Calculated properties

Compound; Space group; Theory; Remark; Cell volume per atom [A^3/atom]; lab value
Ta4TiC5; Immm; PBEsol; -; 11; -
Mg3Lu2ScN3O3; C2/m, No. 12; HSE06; -; 11; -
intermetallic PtCu4Ga; P-3m1, No. 164; PBEsol; -; 13; -
MnBiO4; I41/amd; r2SCAN; -; 14; -
TaMo7W; Imm2; SevenNet-0 (machine-learned potential); -; 16; -
scandium copper germanide ScCuGe; P-62m, No. 189; PET-OMAD-S (machine-learned potential); -; 16; -
barium copper silicide BaCu2Si; C2/m, No. 12; PBEsol; -; 21; -
Ca2PdPtO6; P312; r2SCAN; -; 14; -
Cs2NbCl4I2; I4/mmm; r2SCAN; -; 36; -
La3NOS2; C2/m; r2SCAN+D3(BJ); -; 23; -
YPd3Au4; Immm; r2SCAN+SOC; -; 17; -
intermetallic Ca2IrRhZn4; Amm2, No. 38; r2SCAN+SOC; -; 19; -
Ca3MgO4; Cmmm; LDA; -; 12; -
AgZnCdAlS4; I-4, No. 82; r2SCAN-L; -; 22; -
MgCd3Ir4Rh4Al4; P-43m, No. 215; PET-OMat-S (machine-learned potential); -; 15; -
manganese rhodium germanide Mn2Rh3Ge; P-3m1, No. 164; MACE-MPA-0 (machine-learned potential); -; 14; -
vanadium cobalt nickel silicide V2CoNiSi2; R-3m, No. 166; PET-OMat-S (machine-learned potential); doubtful: it relaxed to a cell whose proportions differ from the given one's by over 8%; 14; -
intermetallic CrMn2Ni; Fm-3m, No. 225; r2SCAN; doubtful: the run may have ended in a false, metastable or unconverged electronic or spin state; 14; -
indium scandium oxide InScO2; Ima2, No. 46; HSE06; -; 17; -
intermetallic SrMgPd2Hg; F222, No. 22; SevenNet-0 (machine-learned potential); -; 23; -
intermetallic Ta3Ru4Ga; C2/m, No. 12; r2SCAN; -; 15; -
UCuGe; P-6m2; PBEsol; -; 18; -
Hf3ZrRe8; P3m1; PET-MAD-S 1.6 (machine-learned potential); -; 17; -
cesium sodium copper oxide CsNa2CuO2; Fmmm, No. 69; MACE-MPA-0+D3(BJ) (machine-learned potential); -; 18; -
HfZr7V6Fe6W4; R3m, No. 160; MACE-MPA-0 (machine-learned potential); -; 16; -
strontium calcium oxide SrCa4O5; C2/m, No. 12; SevenNet-0 (machine-learned potential); -; 15; -
In2GaP3; C2/m; PBEsol; -; 19; -
lanthanum zinc nitride La3ZnN; R-3c, No. 167; PBEsol; -; 25; -
YAP (YAlO3); -; MACE-MPA-0 (machine-learned potential); -; 10; YAlO3 (P63/mmc): volume 12.34 Å³/atom (diffraction)
Ba2NbSnO6; Fm-3m; SevenNet-0 (machine-learned potential); -; 15; -
intermetallic HfTi3Ir2Al16; I4mm, No. 107; HSE06; -; 16; -
InGa3As3P; Cm, No. 8; r2SCAN; -; 23; -